Simulation summary

Formula  Space group  System  expt.  Functional  Remark  Result
YAG (yttrium aluminium garnet)  -  -  refractive index = 1.83 (garnet, at 1060 nm)  PBEsol  of the electrons alone, at long wavelengths  refractive index 1.92; birefringence 0.000
B1 rubidium chloride  -  -  longitudinal speed of sound = 3.056 km/s (rock salt, 295 K, Hill average from single-crystal stiffnesses, ultrasonic pulse), transverse speed of sound = 1.658 km/s (isotropic speed), Debye temperature = 165 K (calorimetric, limit T to 0 K)  revPBE+D3  -  longitudinal speed of sound 2.95 km/s; transverse speed of sound 1.64 km/s; Debye temperature 155 K
Sr2CuO2Br2  No. 139  -  volume = 19.50 Å³/atom (diffraction)  HSE06  -  volume 21.3 Å³ per atom
beta-MnS  F-43m  -  -  HSE06+D3  -  calculated least direct gap 3.36 eV
RbSb  No. 19  -  a = 7.197, b = 7.315, c = 12.815 Å (diffraction, on the paper's own axes)  vdW-DF3-opt2  -  lattice constant a 7.201 Å; lattice constant b 7.264 Å; lattice constant c 12.757 Å
alpha-TiAu  -  -  -  AM05  -  formation energy -0.46 eV per atom
B2 rhodium aluminide  -  -  formation enthalpy = -212.7 kJ/mol (powder, direct synthesis calorimetry)  RPBE  -  formation energy -1.06 eV per atom
Zr5Ge3  No. 193  -  -  rev-vdW-DF2  -  formation energy -0.83 eV per atom
EuZn2P2  No. 164  -  -  optB88-vdW  -  spin moment of Eu 6.72 μB
Hg2SO4  P2/c  -  a = 6.277, b = 4.429, c = 8.36 Å (single crystal, 295 K, single-crystal X-ray diffraction, on the paper's own axes)  PBE+D3  -  lattice constant a 6.280 Å; lattice constant b 4.521 Å; lattice constant c 8.607 Å; cell angle β 92.60 degrees
Mg3Al2Si3O12  Ia-3d  -  -  BLYP  the highest polar mode's  TO phonon at Γ 914 cm⁻¹
BaAl4Se7  No. 7  -  -  r2SCAN+rVV10  -  formation energy -1.29 eV per atom
Ca2AlNbO6  P21/c  -  a = 5.378, b = 5.416 Å (diffraction, on the paper's own axes)  B3LYP  -  lattice constant a 5.389 Å; lattice constant b 5.463 Å; lattice constant c 9.348 Å; cell angle β 125.07 degrees
rhombohedral dibismuth tritelluride  -  -  -  RPBE  it relaxed far from the starting structure  highest phonon at Γ with LO-TO splitting 138 cm⁻¹
Cs2In2(Te4O10)(TeO3)2  No. 2  -  -  r²SCAN  -  calculated least direct gap 3.60 eV
CuCd(SeO3)2  No. 14  -  -  LDA  -  formation energy -1.06 eV per atom
dipotassium tetracyanozincate  No. 227  -  -  MS2  -  elastic constant C33 26.0 GPa; elastic constant C44 3.8 GPa; elastic constant C66 3.8 GPa
pyrite-type ruthenium(IV) sulfide  No. 205  -  band gap = 1.4 eV  r2SCAN-L  -  calculated band gap 0.67 eV
3C-carborundum  -  -  bulk modulus = 225 GPa (β (3C), 298 K, from elastic constants)  B3LYP  -  bulk modulus 218 GPa
zircon terbium orthovanadate  -  -  bulk modulus = 122 GPa (zircon, powder, 300 K, high-pressure synchrotron XRD)  optB88-vdW  -  bulk modulus 137 GPa
GdNi  No. 63  -  volume = 20.66 Å³/atom (diffraction)  rVV10  -  volume 20.8 Å³ per atom
Pb3BiV3O12  Cc  -  -  HSE06+D3  -  volume 16.0 Å³ per atom
gurimite (barium orthovanadate)  -  structure from r2SCAN relaxation  optical gap = 3.57 eV (powder, diffuse reflectance edge)  LAK  -  calculated band gap 4.34 eV
cubic perovskite thallium manganese trichloride  -  -  -  revPBE  -  bulk modulus 28 GPa